Calculated properties

Si2GeO6 (C222), at 20 GPa | HSE06@PBE | calculated lowest direct bandgap: 5.411 eV
YGaAlN3 (P3m1), on the lattice of YScAlN3 | LDA (VWN) | calculated lowest direct bandgap: 1.533 eV
ordered Mg0.5Zn0.5O (P-4m2) | GW (G0W0 from LDA) | calculated lowest direct bandgap: 3.942 eV [expt.: Mg0.5Zn0.5O (alloy, P63mc): band gap 4.5 eV (film)]
AlBN2 (P3m1), at 8 GPa | GGA-PBEsol | calculated lowest direct bandgap: 5.235 eV
AsPSeTe2 (R3m) | r2SCAN0 | calculated lowest direct bandgap: 1.210 eV
ordered MoSe1.5Te0.5 (P3m1) | PBEsol0 | calculated lowest direct bandgap: 2.288 eV [expt.: MoSe1.5Te0.5 (alloy, P63/mmc): optical gap 1.42 eV (1 layer, photoluminescence peak)]
Cd6S3SeTe2 (P3m1) | HSE | calculated lowest direct bandgap: 0.860 eV
ordered Ge0.5Si0.5O2 (F-43m) | r²SCAN | calculated lowest direct bandgap: 5.128 eV
Cd5ZnSSe5 (Pm), +1.2% uniaxial strain along [010] | HSE06@PBE | calculated lowest direct bandgap: 1.320 eV
Sn2Ge3S2Te3 (Cm), -2.4% uniaxial strain along [010] | PBE0@PBE | calculated lowest direct bandgap: 1.377 eV
ordered Mg0.75Cd0.25O (Pm-3m), +2% biaxial strain in the (001) plane | HSE06@PBE | calculated lowest direct bandgap: 4.511 eV
YAl4BN6 (P3m1), at 12 GPa | GW (G0W0 from PBE) | calculated lowest direct bandgap: 3.901 eV
platinum disulfide (PtS2), nanosheet | LDA | calculated lowest direct bandgap: 1.899 eV
Cd2Zn6S7Se (P3m1), +0.8% biaxial strain in the (0001) plane | GGA-PBEsol | calculated lowest direct bandgap: 1.300 eV
HfSSe (R3m), +1% uniaxial strain along [1-100] | LDA | calculated lowest direct bandgap: 0.191 eV
germania (GeO2) (P63/mmc) | LDA | calculated lowest direct bandgap: 2.404 eV [expt.: GeO2 (rutile, P42/mnm): band gap 4.68 eV]